Simulation summary

Calculations on Bi8Sn2AuCo9Zr6Hf4 in P-4, #81 (temperature: 900, carriers: electrons, doping: 19) with DFT-r2SCAN yield an AMSET electron mobility along the second-best axis at 900 K of 4 cm²/Vs, a fraction of electron scattering due to polar phonons in the pure crystal at 900 K of 97 %, an electron POP scattering rate at 900 K (undoped crystal) of 118.5 per ps, an electron mobility at n = 10¹⁹ cm⁻³ and 900 K (AMSET) of 6 cm²/Vs, an electrical conductivity σ calculated with AMSET for 10¹⁹ cm⁻³ electron doping at 900 K of 9 S/cm and an AMSET power factor at 900 K and optimal electron doping along the most favourable axis of 59.0 μW/(cm K²).
Calculations on Zn4CuNi3 in I4/mmm, #139 with DFT-r2SCAN yield a K0 of 162 GPa.
Calculations on Tm2O3 in Ia-3 with DFT-HSE06 (remark: 4f levels left out) yield a calculated energy band gap of 5.6 eV. When Tm2O3 (Ia-3) is measured, the band gap is 5.4 eV (optical edge).
With DFT-r2SCAN, we obtain for La4AsS3 in I4/mmm a width of the transparency window above the lowest plasmon of 0.00 eV, a spectral bandwidth of optical hyperbolicity of 0.00 eV, a C* of 14, a color coordinate L* of 46, an a* of -10 and a b* component in CIE L*a*b* color space of -10.
With DFT-r2SCAN, we obtain for ZnFeBa4N2 in P4/mmm, #123 a ΔEf of -0.4 eV/atom.
With r2SCAN with the coupling to phonons, we obtain for Ag4Cs7 in C2/m, #12 (spin-orbit: if heavy) an electronic heat capacity coefficient calculated with r2SCAN, after any correction for spin-orbit interaction of 21.49 mJ/(mol K²).
With DFT-r2SCAN, we obtain for Mg2Y in I4/mmm, #139 a K0 of 41 GPa.
With DFT-r2SCAN, we obtain for the orthorhombic dinickel silicide(101) surface (treated as non-magnetic) a work function of 5.0 eV. Experiment gives Ni2Si (Pnma) a work function of 4.9 eV.
Calculations on Nb3SnK2O9 in P3m1, #156 (start: PBEsol) with G0W0@PBEsol yield a Fermi-level renormalisation factor Z from one-shot GW on PBEsol of 0.62, a Fermi-level band narrowing in one-shot GW starting from PBEsol of 4 % and an occupied bandwidth from G₀W₀ on top of PBEsol of 0.44 eV.
With r2SCAN+rVV10, we obtain for germanium telluride in P63mc, #186 a ΔEf of 0.2 eV/atom. As measured, GeTe (R3m) has a formation enthalpy of -32.64 kJ/mol (298 K).
Calculations on GaLaBaO4 in P212121, #19 (temperature: 300) with DFT-r2SCAN yield a lattice thermal conductivity along the most conductive direction at 300 K (r2SCAN) of 2.07 W/m·K, a direction-averaged phonon thermal conductivity of the isotopically pure crystal at 300 K from the Boltzmann transport equation with r2SCAN of 2.00 W/m·K, a 4ph scattering rate Γ_4ph normalised by the total rate for heat-carrying modes at 300 K (BTE with r2SCAN force constants) of 7.8 %, a phonon mean free path at which the normalized cumulative κL reaches 0.5 (BTE with r2SCAN, T = 300 K) of 23.0 nm, a κph(300 K) parallel to b from the Peierls–Boltzmann equation at the r²SCAN level of 2.07 W/m·K and a lattice thermal conductivity along the c axis at 300 K (BTE, r2SCAN) of 2.04 W/m·K.
Calculations on In3ZnN4 in P-43m, #215 with DFT-r2SCAN yield a net magnetization of 0.0 Bohr magnetons per atom.
Calculations on Mo2As in P4/nmm (start: r²SCAN) with G0W0@r2SCAN yield a G0W0 electron lifetime at 2 eV of 6.1 fs, an inelastic mean free path of electrons at 2 eV from one-shot GW of 1.6 nm, a hot-hole lifetime at 2 eV (G0W0) of 6.2 fs, a G0W0 hole inelastic mean free path at 2 eV of 1.9 nm and an inelastic mean free path of electrons at 5 eV from one-shot GW of 1.0 nm.
With DFT-r2SCAN, we obtain for Mg4RhPd in I422 a modulus of rigidity of 31 GPa and a Young's modulus E of 79 GPa.
Calculations on Ga4Mg in P-3m1, #164 with r2SCAN+rVV10 yield a mass density of 5.49 g/cm^3, an energy relative to competing phases of 169 meV/atom, a cohesive energy of 2.72 eV/atom and a DOS at EF of 0.34 per eV per atom.
With r2SCANh, we obtain for TiGaLaPbO6 in R3, #146 (remark: without LO-TO splitting) a highest phonon wavenumber at q = 0 (without LO–TO splitting) of 781 cm^-1.
With r2SCAN+rVV10, we obtain for RbErHgCl6 in P312 a K0 of 16 GPa.
Calculations on AlLaSr2O5 in P21/c, #14 with DFT-HSE06 yield a V/N of 15 Å3/atom.
Calculations on Ti2ZnCdLa2O9 in P21/c, #14 with DFT-HSE06 yield a V/N of 12 Å3/atom.
Calculations on scheelite-type yttrium orthovanadate with DFT-HSE06 yield a calculated smallest direct gap of 4.40 eV and a calculated Eg (with SOC) of 4.40 eV. When YVO4 (I41/amd) is measured, the optical gap is 4.0 eV (approximate absorption edge) and the band gap is 3.5 eV (host of activated phosphor).
Calculations on Al2AuTa3C in Fd-3m, #227 with DFT-r2SCAN yield a net magnetization of 0.0 Bohr magnetons per atom.
With DFT-r2SCAN, we obtain for LuDy3O6 in Ia-3, #206 (remark: 4f levels left out) a calculated energy band gap of 4.2 eV.
Calculations on the Y3CaO2N2(201) surface in C2/m, #12 with DFT-r2SCAN yield a surface formation energy of 1.3 J/m2.
With r2SCAN+U, we obtain for 2H-cuprous ferrite a V/N of 11 Å3/atom. As measured, it has a volume of 11.42 Å³/atom (diffraction).
Calculations on Al3AuFe3Cs4H18 in P-1, #2 with DD-r2SCANH with spin-orbit coupling yield a DD-r2SCANH minimum direct gap minus fundamental gap of 0.06 eV.
With Boltzmann equation in PET-MAD, on a structure that the potential relaxed and DFT didn't, we obtain for Ga3La2KGeAs4O2 in P21/m, #11 (temperature: 300) an isotropic average of the lattice thermal conductivity κl at 300 K from MLP-based BTE calculations of 4.91 W/m·K, a BTE-calculated κ_latt in the direction of easiest heat flow at 300 K (ML interatomic potential) of 6.66 W/m·K, a lowest directional lattice thermal conductivity at 300 K from the Boltzmann transport equation with a machine-learning interatomic potential of 2.20 W/m·K, a ratio of maximum to minimum directional lattice thermal conductivity at 300 K from the Boltzmann transport equation with a machine learning interatomic potential of 3.03, an average lattice thermal conductivity without isotope scattering at 300 K from the Boltzmann transport equation with a machine-learned interatomic potential of 4.95 W/m·K and an average fractional linewidth Γ/ω at T = 300 K from the phonon BTE with an ML potential of 1.26 %.
Calculations on Ta2Ti2ZnCu2O12 in Pnn2, #34 with r2SCAN+U yield a modulus of rigidity of 108 GPa and a Young's modulus E of 280 GPa.
Calculations on MoYO3 in Pnma, #62 (gap: HSE06, wavelength: 633, thickness: 200) with r2SCAN+U with independent particles and HSE06's gap, at long wavelengths yield an independent-particle refractive index in the long-wavelength limit of 2.26 and a Δn(ω→0) in the IPA of 0.084.
Calculations on Sn3Al2F12 in C2/m, #12 with DFT-r2SCAN yield a calculated energy band gap of 4.3 eV.
With r2SCAN+rVV10, we obtain for Bi4SnK8 in Fd-3m, #227 a modulus of rigidity of 8 GPa and a Young's modulus E of 19 GPa.
With DFT-r2SCAN, we obtain for the NiLa2N2(211) surface in I4/mmm, #139 (treated as non-magnetic) a work function of 2.2 eV.
With DFT-PBEsol, we obtain for the Ga2BePt2(01-11) surface in P-3m1, #164 a surface formation energy of 1.4 J/m2.